First-principles data

CoPt2Ni2 (space group R3m)
functional: BEEF-vdW
remark: doubtful: it includes the strain energy of another functional's geometry
formation energy per atom: 0.06 eV per atom

Pd2AgCu3, thin film exposing the (101) face, approx. thickness: 8 Å, orientation: {310} (parent cubic basis), substitution: Ni for outermost Cu
functional: HISS
magnetic moment: 0.12 Bohr magnetons per atom

ordered AlTe0.5Se0.5, 2D sheet
functional: WC
electron affinity (EA): 3.48 eV

PdIn2 (space group I4/mcm, No. 140), (100) facet, 13.1 Å slab
functional: BLYP
vacuum work function: 3.55 eV

MoIr8 (space group I4/mmm, No. 139), (100) facet, 4.1 Å slab
functional: r²SCAN
mean nearest-neighbor separation: 2.548 Å
separation of the film's two opposite outermost atomic planes: 2.504 Å
min. internuclear distance: 2.463 Å

SrNiCuSi (space group R3m, No. 160), (11-20) facet, 4.0 Å slab
functional: HSE
density of states within about 0.2 eV of the Fermi energy: 0.874 states/eV per atom

CaHfZrIr2 (space group I-4m2, No. 119)
functional: DFT-LDA
volume: 21.1 Å3/atom

Sc3Zr3FeBi2 (space group P-62m), neutral Sc vacancy, 27-atom cell, from the pure elements
functional: HSE
remark: doubtful: it includes the strain energy of another functional's geometry
formation enthalpy: 1.31 eV

Li4Mn2Br7Cl (space group Imm2), far pair
functional: HSE
calculated widest gap in the density of states around EF: 4.421 eV
calculated E_gap (HOMO-LUMO): 4.421 eV
total spin moment ms of the cell: 20 μB
largest atomic spin magnetic moment: 4.651 μB
energy change ΔE on forming the pair from isolated defects: 0.000 eV

Rh4Fe (space group I4/mmm, No. 139)
functional: PBEsol+DMFT
maximum long-time d-shell magnetic moment in the paramagnetic phase: 2.051 μB
largest instantaneous d-shell magnetic moment: 2.557 μB

Ag2VAsO6 (space group P-1), P substituting for As, 1 in 4
functional: r²SCAN
calculated widest gap in the density of states around EF: 1.734 eV
calculated E_gap (HOMO-LUMO): 1.734 eV

UCu4Al8 (space group I4/mmm, No. 139), neutral B_i, 26-atom supercell, elemental reference states
functional: GGA-PBEsol
formation enthalpy: 1.02 eV

CuMoO4-III, (001) facet, 5.8 Å slab
functional: HSE
remark: not the ground state
γ_surf: 0.23 J/m2

Sn3SiSeO7 (space group C2)
functional: r²SCAN
ρ: 5.714 g/cm³
mean nearest-neighbor separation: 1.937 Å
unit-cell parameter a: 5.906 Å
cell length b: 9.481 Å
unit cell dimension c: 6.047 Å
angle between the a and c axes of the conventional cell: 99.11 degrees

ordered Hg0.4Zn0.6S (space group Cm, No. 8)
functional: Stillinger-Weber (force field)
volume: 21.8 Å3/atom

Mg3IrZn8 (space group P3m1, No. 156), neutral V_Zn (site 3 of 4), supercell size: 36 atoms
functional: r²SCAN
density of states within about 0.4 eV of the Fermi energy: 0.239 states/eV per atom

Ti5Si (space group Cmmm, No. 65), Mo_Ti (site 1 of 3), sublattice concentration 1/30
functional: DFT-LDA
remark: doubtful: it includes the strain energy of another functional's geometry
substitution energy E_sub: 0.06 eV

Ca3Pt4Ga2 (space group C2/m, No. 12), (010) facet, 8.5 Å slab
functional: GGA-PBEsol
γ_surf: 1.20 J/m2

KICl2 (space group P63/mmc), (11-20) surface, 5.0 Å film
functional: DFT-LDA
γ_surf: 0.16 J/m2

In4Ga2Te3Se3 (space group Cm, No. 8), As_Te (next to 2 Ga and 1 In), sublattice concentration 1/9
functional: PET-OMAD-S+D3(BJ) (machine-learned potential)
substitution energy E_sub: 0.57 eV

TaPd3 (space group P63/mmc, No. 194)
functional: LAK
formation energy per atom: -0.30 eV per atom
experiment: TaPd3 (I4/mmm): formation enthalpy = -144.4 kJ/mol (direct synthesis calorimetry at 1473 K)

Sc6GaN7 (space group I4/mmm, No. 139), C_N (site 1 of 4), 14.3% C substitution
functional: DSH
remark: doubtful
total spin moment ms of the cell: 0.488 μB
largest atomic spin magnetic moment: 0.133 μB

Nb3Au2 (space group I4/mmm, No. 139), Ga_Au, sublattice concentration 1/10
functional: SG4
substitution energy E_sub: -0.13 eV

La3GaO (space group P4/mmm), (110) surface, 10.7 Å film
functional: GGA-PBEsol
density of states within about 0.2 eV of the Fermi energy: 0.907 states/eV per atom